Calculated properties

| crystal | space group | system | method | remark | result | experimental value |
|---|---|---|---|---|---|---|
| cubic Ti$_{16}$NiPt$_{16}$Ge$_{16}$ | I$\bar{4}$3m, cubic | - | HSE | - | computed SOC-corrected band gap 1.25 eV | - |
| rhombohedral Zn$_{16}$PdHf$_{15}$O$_{48}$ | R3, rhombohedral | - | HSE | - | computed SOC-corrected band gap 3.78 eV; mass density 8.29 g/cm^3; decomposition energy (negative if stable) 79 meV/atom | - |
| rhombohedral Li$_4$Ta$_7$PoO$_{22}$ | R3, rhombohedral | - | r2SCANh | - | computed SOC-corrected band gap 1.84 eV; mass density 7.45 g/cm^3; decomposition energy (negative if stable) 48 meV/atom | - |
| triclinic Sr$_{15}$SnW$_8$O$_{40}$ | P1, triclinic | - | r2SCANh | - | computed SOC-corrected band gap 3.22 eV; mass density 6.62 g/cm^3; decomposition energy (negative if stable) 29 meV/atom | - |
| Mg15RuS16 | Im-3m | - | HSE | - | computed SOC-corrected band gap 2.82 eV | - |
| trigonal Li$_{16}$La$_7$Co$_8$InH$_{64}$ | P$\bar{3}$m1, trigonal | - | HSE | - | computed SOC-corrected band gap 2.20 eV | - |
| PbLa7GaAl7O24 | P1 | - | HSEsol | - | computed SOC-corrected band gap 2.13 eV; decomposition energy (negative if stable) 33 meV/atom | - |
| RuSnIn14La16O48 | P-1, triclinic | - | HSEsol | - | computed SOC-corrected band gap 2.03 eV; mass density 7.39 g/cm^3; decomposition energy (negative if stable) 13 meV/atom | - |
| Gd8OsTa7O32 | C2 | - | HSE | - | computed SOC-corrected band gap 2.59 eV | - |
| orthorhombic Ti$_{16}$Ge$_7$WO$_{48}$ | P222, orthorhombic | - | HSE | - | computed SOC-corrected band gap 1.34 eV; mass density 2.59 g/cm^3; decomposition energy (negative if stable) 82 meV/atom | - |
| monoclinic Rb$_7$TlCrMo$_7$Sb$_8$O$_{48}$ | Cm, monoclinic | - | HSE | - | computed SOC-corrected band gap 2.54 eV | - |
| 2H beta-GaSe | - | temperature: 300, carriers: holes, doping: 19 | r2SCAN's bands with HSE06's correction to the gap (with spin-orbit coupling) | - | computed SOC-corrected band gap 1.65 eV | band gap = 2.0 eV |
| orthorhombic Mg$_2$ZnTe$_3$O$_{12}$ | Pbcn, orthorhombic | - | HSE | - | computed SOC-corrected band gap 3.78 eV; mass density 5.56 g/cm^3; decomposition energy (negative if stable) 30 meV/atom | - |
| rhombohedral Pt$_2$BP$_7$F$_{24}$ | R3m, rhombohedral | - | HSE06+D3 | - | computed SOC-corrected band gap 4.08 eV; decomposition energy (negative if stable) 69 meV/atom | - |
| triclinic CsRbTe$_2$O$_2$F$_{10}$ | P1, triclinic | - | HSE | - | computed SOC-corrected band gap 4.97 eV | - |
| NaLi4Mg4Zn5BeAl5Te20 | I-4 | - | HSE | - | computed SOC-corrected band gap 2.52 eV | - |
| monoclinic Rb$_2$Cu$_2$ThS$_4$ | C2/m, monoclinic | - | HSE | - | computed SOC-corrected band gap 2.10 eV; decomposition energy (negative if stable) 11 meV/atom | - |
| orthorhombic In$_6$Al$_6$SbAs$_{11}$ | P222$_1$, orthorhombic | - | HSE | - | computed SOC-corrected band gap 1.19 eV | - |
| La2Bi4Sn6O21 | Fdd2 | - | HSE | - | computed SOC-corrected band gap 3.77 eV | - |
| Ba16Pt8O23Se | Amm2 | - | r²SCAN | - | computed SOC-corrected band gap 0.42 eV | - |
| Ba7SnV16O40(SeO3)8 | Pm | - | HSE | - | computed SOC-corrected band gap 2.26 eV | - |
| Pr8V4O15(AsO4)4Se | P1 | - | HSE | 4f levels left out | computed SOC-corrected band gap 3.48 eV | - |
| tetragonal TiZn$_{16}$Sn$_7$Si$_8$As$_{32}$ | P$\bar{4}$, tetragonal | - | r2SCANh | - | computed SOC-corrected band gap 1.46 eV; mass density 5.11 g/cm^3; decomposition energy (negative if stable) 21 meV/atom | - |
| monoclinic Dy$_{12}$TiSi$_{11}$O$_{41}$ | Cm, monoclinic | - | HSE | 4f levels left out | computed SOC-corrected band gap 5.09 eV | - |
| K5LaBi4Te10 | I41/a | - | HSE | - | computed SOC-corrected band gap 1.28 eV | - |
| monoclinic Ba$_7$Bi$_8$GeCl$_{40}$ | P2, monoclinic | - | HSEsol | - | computed SOC-corrected band gap 2.38 eV; mass density 3.53 g/cm^3; decomposition energy (negative if stable) 85 meV/atom | - |
| monoclinic K$_{15}$MgIn$_{15}$SnO$_{32}$ | Cm, monoclinic | - | HSE | - | computed SOC-corrected band gap 3.07 eV | - |
| monoclinic Ba$_{23}$HfN$_8$F$_{24}$ | Cm, monoclinic | - | r2SCANh | - | computed SOC-corrected band gap 1.33 eV; mass density 5.13 g/cm^3; decomposition energy (negative if stable) 87 meV/atom | - |
| Te15SeO48 | R-3 | - | r2SCANh | - | computed SOC-corrected band gap 2.76 eV; mass density 6.36 g/cm^3; decomposition energy (negative if stable) 27 meV/atom | - |
| tetragonal NaSr$_5$Ca$_2$MnMo$_7$O$_{32}$ | P$\bar{4}$, tetragonal | - | HSE | - | computed SOC-corrected band gap 2.35 eV | - |
| monoclinic Li$_2$Ca$_{13}$Ge$_{18}$N$_{32}$ | C2, monoclinic | - | HSE | - | computed SOC-corrected band gap 3.08 eV | - |
| cubic Ca$_{24}$Sn$_3$PoO$_{32}$ | Pm$\bar{3}$m, cubic | - | r²SCAN | - | computed SOC-corrected band gap 3.14 eV | - |